Simulation summary

1. Ni3As2 (space group Cmcm): r2SCAN+rVV10 net moment 0.00 μB per atom
2. ordered Li4Nb4W0.5Mo4.5B27 (space group P31m): r2SCAN net moment 0.00 μB per atom
3. Mg3TeO5 (space group P-1): the learned potential PET-MAD, at its own relaxed structure and not DFT's volume in a learned potential, at its own relaxed structure 11.63 Å³ per atom, formation energy in a learned potential, at its own relaxed structures -2.256 eV per atom, energy above rivals in a learned potential, at its own relaxed structures 127 meV per atom
4. BaAgCuSiSe4 (space group I-4): r2SCAN+rVV10 bulk modulus 53 GPa
5. LuCo2Zn4 (space group I4/mmm): r2SCAN bulk modulus 119 GPa
6. ScZn2Ge3 (space group Pmm2): r2SCAN density 6.13 g/cm³, energy above competing phases 64 meV/atom, cohesive energy 3.35 eV/atom, states at Fermi level 0.31 per eV per atom
7. W2RhZn (space group P4mm): r2SCAN net moment 0.00 μB per atom
8. Fe3GaSn2 (space group P6/mmm): r2SCAN density 7.68 g/cm³, cohesive energy 3.87 eV/atom, states at Fermi level 0.308 per eV per atom
9. BaC2 (space group I4/mcm): DD-r2SCANH with spin-orbit coupling excess of the least direct gap over the band gap by DD-r2SCANH 0.33 eV
10. RhNb2O7 (space group P2_1/c): r2SCAN+rVV10 energy of formation -2.33 eV per atom
11. PtAu2ZrO5 (space group Pm): r2SCAN volume 14.3 Å³ per atom
12. MnCo3Ga8 (space group P4/mmm), (221) face: r2SCAN surface energy 1.26 J/m²
13. CsAgF4 (space group I4/mcm): r2SCAN net moment 0.00 μB per atom
14. TiTeF8 (space group P2_1/c): r2SCAN+rVV10 volume 13.9 Å³ per atom
15. LiMn2Hg (space group Fm-3m): r2SCAN volume 16.6 Å³ per atom
16. Be4Ni3Al5O16 (space group C2/m): HSE06 largest atomic moment 0.86 μB, magnetisation 0.05 T, lead of parallel spins over the best other order -4 meV per magnetic atom
17. LaIn2 (space group Imma): r2SCAN largest atomic moment 0.16 μB, magnetisation 0.05 T, size of the spin polarisation at Fermi level 3 %, lead of parallel spins over the best other order 17 meV per magnetic atom
18. Li6SbOF (space group F-43m): r2SCAN+rVV10 density 2.47 g/cm³, energy above competing phases 181 meV/atom, cohesive energy 3.33 eV/atom
19. AlSnO2 (space group P2_1/c): r2SCAN+rVV10 volume 13.8 Å³ per atom
20. hexagonal perovskite Ba5Ta4O15: HSE06 calculated band gap 4.64 eV [experiment: band gap = 3.98 eV (powder, UV-vis diffuse reflectance)]
21. MgTe (space group R3m): r2SCAN+rVV10 energy of formation -0.89 eV per atom [experiment: MgTe (wurtzite (B4), P63mc): formation enthalpy = -208 kJ/mol (298 K)]
22. ordered FeGe0.25Si0.75 (space group R3): r2SCAN net moment 0.00 μB per atom
23. BaAu3GaS4 (space group Pna21): r2SCAN calculated least direct gap 2.55 eV
24. V6WO12 (space group R-3): r2SCAN largest atomic moment 1.45 μB, magnetisation 0.00 T, lead of parallel spins over the best other order -5 meV per magnetic atom